{"formula": "LaScAl2O6", "sg": "P4/mmm", "xc": "GGA-PBE", "cell volume per atom [Å3/atom]": 10.3}
{"formula": "ordered Ga0.5Al0.5P", "sg": "P3m1, no. 156", "xc": "GGA-PBE", "cell volume per atom [Å3/atom]": 20.9}
{"formula": "ordered InSe0.5S0.5", "sg": "P-3m1, no. 164", "case": "(0001) biaxial strain, ε = +1%", "xc": "PBEsol+D3(BJ)", "cell volume per atom [Å3/atom]": 26.7}
{"formula": "Tl2Ga2SeTe3", "sg": "Cmcm, no. 63", "xc": "GGA-PBEsol", "cell volume per atom [Å3/atom]": 29.2}
{"formula": "Mn3ZnN", "sg": "Pm-3m, no. 221", "xc": "GGA-PBE", "remark": "not the ground state", "cell volume per atom [Å3/atom]": 10.8, "experiment": "volume = 11.88 Å³/atom (diffraction)"}
{"formula": "half-Heusler lithium zinc nitride", "case": "(110) biaxial strain, ε = +0.8%", "xc": "CHGNet 0.3.0 (machine-learned potential)", "cell volume per atom [Å3/atom]": 10.0, "experiment": "unstrained LiZnN (F-43m): volume = 9.67 Å³/atom (diffraction)"}
{"formula": "wurtzite AlN", "sg": "P63mc", "xc": "GGA-PBEsol", "cell volume per atom [Å3/atom]": 10.5, "experiment": "volume = 10.43 Å³/atom (diffraction)"}
{"formula": "Cs2SnBr3I3", "sg": "R3m, no. 160", "case": "(11-20) biaxial strain, ε = +2%", "xc": "PET-MAD-S 1.6 (machine-learned potential)", "cell volume per atom [Å3/atom]": 42.2}
{"formula": "ordered Si0.5Ge0.25Sn0.25", "sg": "P3m1, no. 156", "xc": "SevenNet-l3i5 (machine-learned potential)", "cell volume per atom [Å3/atom]": 24.5}
{"formula": "AgInCuSn", "sg": "Pm, no. 6", "case": "(001) biaxial strain, ε = -2.4%", "xc": "DFT-LDA", "cell volume per atom [Å3/atom]": 18.7}
{"formula": "Ag2CO3", "sg": "C2/m", "xc": "r²SCAN", "cell volume per atom [Å3/atom]": 12.8, "experiment": "Ag2CO3 (P21/m): volume = 12.57 Å³/atom (diffraction)"}
{"formula": "SnSi5Ge6", "sg": "Pm, no. 6", "xc": "PET-OMAD-S (machine-learned potential)", "cell volume per atom [Å3/atom]": 22.3}
{"formula": "Nb5N6", "sg": "P63/mcm", "case": "-1.5% biaxial strain in the (0001) plane", "xc": "MACE-MPA-0 (machine-learned potential)", "cell volume per atom [Å3/atom]": 11.1, "experiment": "unstrained Nb5N6 (P63/mcm): volume = 11.02 Å³/atom (diffraction)"}
{"formula": "Zn2HgSeTe2", "sg": "I-4m2, no. 119", "xc": "Stillinger-Weber (force field)", "cell volume per atom [Å3/atom]": 28.0}
{"formula": "Sn2Ge3", "sg": "Cm", "case": "+1.5% biaxial strain in the (001) plane", "xc": "PET-MAD-S 1.6 (machine-learned potential)", "cell volume per atom [Å3/atom]": 28.3}
{"formula": "CoPd", "sg": "P-6m2, no. 187", "case": "+1.2% axial strain in the [11-20] direction", "xc": "GGA-PBEsol", "cell volume per atom [Å3/atom]": 12.8}